DFT results

Compound; Space group; Case; experimental value; Functional; Remark; Result
Si4SnGe3; P-43m, No. 215; -; -; DFT-PBEsol; -; "Hill-averaged shear modulus GH 50.37 GPa; Hill Young's modulus EH 123.4 GPa; energy relative to the composition-weighted average of SiSn and SiGe in their F-43m forms 28.38 meV per atom; ν_VRH 0.225; Vickers hardness predicted by an empirical model 7.606 GPa; speed of sound (longitudinal, polycrystalline) 5.870 km/s"
YCN; C2/m, No. 12; (010) face, 3.7 Å film; -; DFT-r2SCAN; -; surface formation energy 0.93 J m⁻²
HfZrS4; P2/m, No. 10; 2D slab, 2 layers; -; SevenNet-l3i5+D3(BJ) (machine-learned potential); -; energy of cleavage 0.40 J m⁻²
perovskite SrTaNO2; -; -; -; DFT-PBE; -; volume 13.2 Å^3/atom
Ba2Ag2PBi; P-6m2, No. 187; (11-20) face, 4.7 Å film; -; DFT-PBEsol; -; E_vac − E_VBM 3.42 eV
hcp Ru; P63/mmc; (0001) surface, 17.2 Å film; work function = 5.52 eV (single crystal, (0001) face, photoemission); DFT (LDA); -; work function 5.09 eV
MgGeCS; Pmm2, No. 25; -; -; HSE06@PBE; -; calculated energy band gap 1.24 eV
trigonal lithium niobate; -; (11-20) face, 10.4 Å film; -; MACE-MPA-0 (machine-learned potential); -; surface formation energy 0.94 J m⁻²
L10 iron platinum; P4/mmm, No. 123; (101) face, 4.4 Å film; -; DFT-PBEsol; -; surface formation energy 2.08 J m⁻²
Be3CdS3Se; R3m, No. 160; (11-20) face, 3.6 Å film; -; DFT-r2SCAN; -; E_vac − E_VBM 6.71 eV
Cr4FeRu3N2; I4/mmm, No. 139; -; -; DFT-PBEsol; -; "calculated density 9.139 g cm⁻³; mean nearest-neighbor separation 2.033 Å; lattice parameter a 5.349 Å; c-axis lattice parameter 7.559 Å; average bond length from Fe to its 2 closest atoms 1.817 Å; average bond length from Ru to its 2 closest atoms 2.436 Å"
Ag3Zn3Ga2; Amm2, No. 38; Li substitutional on Zn (site 1 of 2), 1 in 12; -; DFT-r2SCAN; -; electronic DOS in a window of about ±0.4 eV centered on the Fermi energy 0.238 states/eV per atom
MnP-type palladium monogermanide; -; (010) face, 7.1 Å film; -; DFT-PBEsol; -; surface formation energy 1.36 J m⁻²
ZrSnS2Se2; Pm, No. 6; 2D slab, 1 layer; -; PET-OMat-S+D3(BJ) (machine-learned potential); -; energy of cleavage 0.36 J m⁻²
yttrium niobate; P21, No. 4; (100) face, 10.2 Å film; -; HSE06@PBE; -; E_vac − E_VBM 7.98 eV
In2GaAlAs4; R3m, No. 160; neutral Ga-on-As antisite defect (next to 1 Al and 3 In), 32-atom cell; -; DFT-r2SCAN; -; "avg. 1NN radial relaxation around the defect (+ outward, − inward) 0.009 Å; maximum atomic displacement in the host lattice 0.137 Å"
CeZr3O8; Pm-3m, No. 221; -; -; MACE-MPA-0 (machine-learned potential); -; volume 12.0 Å^3/atom
Ca4In2N; I41/amd, No. 141; neutral missing N atom, 28-atom cell, from the pure elements; -; PET-OMat-S (machine-learned potential); -; formation energy E_f 2.77 eV
GaAl2Sb3; P3m1, No. 156; neutral Sb-on-Ga antisite defect, 24-atom cell, from the pure elements; -; PET-OMat-S (machine-learned potential); -; formation energy E_f 1.54 eV
M'-yttrium tantalate; -; -; band gap = 5.1 eV (powder, absorption edge and luminescence excitation); DFT (LDA); -; calculated energy band gap 3.90 eV
AgCrSeTe; Cm; -; -; HSEsol; -; maximum spin magnetic moment on a single atom 3.252 μB
PbBrCl; -; sheet; -; DFT-r2SCAN; doubtful: it includes the strain energy of another functional's geometry; enthalpy of mixing from the two-dimensional end members PbBr2 and PbCl2 of the same structure type 0.494 meV per atom
indium antimonide; Cmc21, No. 36; Ti substitutional on In, under +3.6% of biaxial strain in the (11-20) plane, 6.25% Ti; -; DFT-PBE; doubtful: the moment doesn't fit the electron count, so bands are partly filled on this k-mesh; "net spin magnetisation per cell 0.750 μB; maximum spin magnetic moment on a single atom 0.643 μB"
zinc metastannate; C2/m, No. 12; -; ZnSnO3 (R-3): band gap = 3.7 eV (powder, optical absorption); DFT-PBE; -; "calculated largest gap near EF 1.566 eV; calculated energy gap between occupied and unoccupied states 1.566 eV"
HgTe; F-43m; -; C11 = 54.1 GPa (300 K), C12 = 38.1 GPa (zincblende, 290 K); DFT-r2SCAN; -; "C11 47.87 GPa; C12 36.23 GPa"
Mg6AgIn; P4/mmm; -; -; DFT-PBE; -; "lattice parameter a 4.423 Å; c-axis lattice parameter 8.820 Å"
wurtzite gallium nitride; P63mc, No. 186; neutral H in an interstitial position, under +2% of biaxial strain in the (0001) plane, 36-atom cell, Ga-rich; -; r2SCAN+D3(BJ); -; formation energy E_f 2.97 eV
CuAu-ordered Ga2AsP; -; -; -; PBE+D3(BJ); -; "vt (polycrystal) 3.131 km/s; θD from elastic constants 370.2 K"
TiNbAlC; P-6m2, No. 187; neutral C-on-Al antisite defect (next to 6 Al and 6 Ti), under +0.5% of biaxial strain in the (0001) plane, 32-atom cell; -; DFT-PBEsol; -; "avg. 1NN radial relaxation around the defect (+ outward, − inward) -0.031 Å; maximum atomic displacement in the host lattice 0.127 Å"
GaAlN2; Pmn21, No. 31; (100) face, 4.8 Å film; -; DFT-PBE; -; E_vac − E_VBM 5.45 eV
Cs3ScV2O8; P-3m1, No. 164; neutral missing Cs atom (12-fold site), 28-atom cell; -; AM05; -; "net spin magnetisation per cell 1 μB; maximum spin magnetic moment on a single atom 0.080 μB"
WMoN2; P3m1, No. 156; (11-20) face, 5.8 Å film; -; DFT-PBEsol; -; surface formation energy 1.57 J m⁻²